Calculated properties

According to PBE, GeSi$_2$N$_4$ (#11) has a m$_h$* (harmonic average over directions) of 1.157 m_e. According to PBE+D3(BJ), ordered Hg$_{0.5}$Zn$_{0.5}$S (#156) has a m$_h$* (harmonic average over directions) of 0.200 m_e. At the PBE level, Na4Au2SbAs (Amm2) (+1.5% biaxial strain in the (100) plane, other dimensions held) shows a m$_h$* (harmonic average over directions) of 0.315 m_e, an E$_{strain}$ of 1.920 meV atom⁻¹ and a mean biaxial stress (tension positive) of 0.930 GPa. At the LDA (VWN) level, ordered Sc$_{0.75}$In$_{0.25}$N (#166) shows a m$_h$* (harmonic average over directions) of 0.384 m_e. At the PW91 level, Ba$_2$PbHfO$_6$ (#225) (on the lattice of Ba2PbTiO6) (remark: doubtful) shows a m$_h$* (harmonic average over directions) of 1.242 m_e. At the PBEsol level, MgScGaO$_4$ (#160) shows a m$_h$* (harmonic average over directions) of 1.440 m_e. According to r²SCAN, PbFCl-type SrFI (remark: doubtful) has a m$_h$* (harmonic average over directions) of 0.955 m_e. According to PBE, ZnGeTi$_2$O$_6$ (#146) (-3% biaxial strain in the (0001) plane) has a m$_h$* (harmonic average over directions) of 3.372 m_e, an E$_{strain}$ of 16.08 meV atom⁻¹ and a mean biaxial stress (tension positive) of -7.429 GPa. According to PBEsol, CdMg4O5 (I-4m2) (+0.8% biaxial strain in the (001) plane) (remark: doubtful) has a m$_h$* (harmonic average over directions) of 1.446 m_e. At the r²SCAN level, Ba$_2$TiSiO$_6$ (#225) (remark: doubtful) shows a m$_h$* (harmonic average over directions) of 1.166 m_e. According to r²SCAN, Li$_6$O$_2$ClBr (#123) (-2% biaxial strain in the (001) plane) has a m$_h$* (harmonic average over directions) of 1.178 m_e, an E$_{strain}$ of 3.404 meV atom⁻¹ and a mean biaxial stress (tension positive) of -2.371 GPa. At the optB88-vdW level, SrSnBr$_4$ (#129) (at 4 GPa) shows a m$_h$* (harmonic average over directions) of 0.879 m_e. At the PBEsol level, ZrGeO$_4$ (#88) (remark: doubtful) shows a m$_h$* (harmonic average over directions) of 1.422 m_e. At the PBEsol+SOC level, CsCl-type CsI (Pm-3m) shows a m$_h$* (harmonic average over directions) of 0.798 m_e. According to PBEsol, HgBe7Te8 (Pm) has a m$_h$* (harmonic average over directions) of 0.302 m_e. At the r²SCAN level, chalcopyrite MgSiN2 (I-42d) shows a m$_h$* (harmonic average over directions) of 1.498 m_e, a shear modulus (VRH average) of 106.9 GPa, a Hill-averaged Young's modulus of 269.6 GPa, an elastic modulus C$_{11}$ of 326.4 GPa and an elastic modulus C$_{12}$ of 97.53 GPa. When MgSiN2 (Pna21) is measured, the shear modulus is 113 GPa (powder) and the Young's modulus is 281 GPa (powder).